DFT results

| Compound | Symmetry | System | Theory | Remark | Result | experiment |
|---|---|---|---|---|---|---|
| orthorhombic magnesium silicon arsenide (MgSiAs₂) | Pna2₁, #33 | - | PBE+D3 | - | hole conductivity effective mass (directional harmonic mean) 0.273 m0 | - |
| orthorhombic In₂SeS | Pmn2₁, #31 | (001) biaxial strain, ε = +1.6% | PBE+D3 | - | hole conductivity effective mass (directional harmonic mean) 0.619 m0 | - |
| SrCaTi2O6 | I-42m | - | r2SCAN | doubtful | hole conductivity effective mass (directional harmonic mean) 1.416 m0 | - |
| monoclinic HfSnSi₂O₈ | Pm, #6 | ε_biax = +3% in the (001) plane, all other strains zero | r2SCAN | - | hole conductivity effective mass (directional harmonic mean) 1.795 m0 | - |
| monoclinic GeSi₃O₈ | C2, #5 | (001) biaxial strain, ε = -1.2% | SCAN | - | hole conductivity effective mass (directional harmonic mean) 2.444 m0 | - |
| ScInN2 | Imma | - | PBE | doubtful | hole conductivity effective mass (directional harmonic mean) 0.591 m0 | - |
| triclinic Ga₃Al₃AsP₅ | P1, #1 | at 2 GPa | GLLB-SC | - | hole conductivity effective mass (directional harmonic mean) 0.303 m0 | - |
| beta-silicon nitride | P6₃/m, #176 | uniaxial strain ∥ [0001]: -0.8% | GFN1-xTB (tight binding) | - | hole conductivity effective mass (directional harmonic mean) 1.721 m0; total energy per atom referenced to zero strain 0.746 meV/atom; axial stress under uniaxial loading (tensile positive) -2.647 GPa | - |
| α-tin monoselenide | Pnma, #62 | +2.25% shear deformation between [001] and [100] | rev-vdW-DF2 | - | hole conductivity effective mass (directional harmonic mean) 0.267 m0; total energy per atom referenced to zero strain 0.657 meV/atom; σ_shear 0.343 GPa | unstrained SnSe (orthorhombic Pnma (layered, black-phosphorus-like)): hole mass 0.2 m_e (Shubnikov-de Haas oscillations) |
| monoclinic CdMnSe₂ | Cm, #8 | (010) biaxial strain, ε = -0.8% | PBEsol | doubtful | hole conductivity effective mass (directional harmonic mean) 0.563 m0 | - |
| chalcopyrite CuAlS2 | I-42d | -1% uniaxial strain along [100] | revPBE+D3(BJ) | - | hole conductivity effective mass (directional harmonic mean) 0.738 m0 | unstrained CuAlS2 (I-42d): hole mass 1.1 m_e (single crystal, heavy holes, topmost valence band V1, from exciton translation mass 1.0-1.3, exciton reflectivity analysis) |
| copper(II) fluoride (CuF₂) | - | 2D sheet, isotropic in-plane strain of +2.4% | RPBE+D3 | - | hole conductivity effective mass (directional harmonic mean) 1.956 m0; largest local magnetic moment (spin contribution) 0.689 Bohr magnetons | - |
| tetragonal perovskite PTO | - | ε_biax = +1.5% in the (001) plane, all other strains zero | PBEsol | - | hole conductivity effective mass (directional harmonic mean) 0.508 m0; total energy per atom referenced to zero strain 5.364 meV/atom; mean in-plane normal stress in the tension-positive convention 4.798 GPa | - |
| tetragonal BaSrZr₂O₆ | P4/mmm, #123 | (001) biaxial strain, ε = -3% | LDA | doubtful | hole conductivity effective mass (directional harmonic mean) 1.171 m0 | - |
| beta-gallium selenide | P6₃/mmc, #194 | at 1.5 GPa | LDA | - | hole conductivity effective mass (directional harmonic mean) 0.184 m0 | GaSe (hexagonal, P63/mmc) at ambient pressure: hole mass 0.8 m_e (in the basal plane) |
| monoclinic La₃LuO₆ | Cm, #8 | - | PBEsol | doubtful | hole conductivity effective mass (directional harmonic mean) 2.688 m0 | - |
| rhombohedral Ba₂BiTaO₆ | R-3, #148 | - | r2SCAN | doubtful | hole conductivity effective mass (directional harmonic mean) 0.411 m0 | - |
| monoclinic lithium zirconate | C2/c, #15 | - | RPBE | doubtful | hole conductivity effective mass (directional harmonic mean) 1.500 m0 | - |
| orthorhombic Zr₂SnGeO₈ | Cmm2, #35 | - | rSCAN | - | hole conductivity effective mass (directional harmonic mean) 1.884 m0 | - |
| Mg2CdZn2O5 | R3m | +2.25% biaxial strain in the (10-10) plane | LDA | - | hole conductivity effective mass (directional harmonic mean) 0.478 m0; total energy per atom referenced to zero strain 7.081 meV/atom; mean in-plane normal stress in the tension-positive convention 4.099 GPa | - |
| trigonal InGaAlP₃ | P3m1, #156 | - | PBEsol | - | hole conductivity effective mass (directional harmonic mean) 0.228 m0 | - |
| tetragonal BaSrHf₂O₆ | P4/mmm, #123 | (110) biaxial strain, ε = -0.8% | PBEsol | doubtful | hole conductivity effective mass (directional harmonic mean) 1.178 m0 | - |
| tetragonal CdSnO₂ | P4mm, #99 | - | rVV10 | - | hole conductivity effective mass (directional harmonic mean) 0.814 m0 | - |
| rhombohedral strontium hafnate (SrHfO₃) | R3m, #160 | - | PBEsol | doubtful | hole conductivity effective mass (directional harmonic mean) 1.229 m0 | - |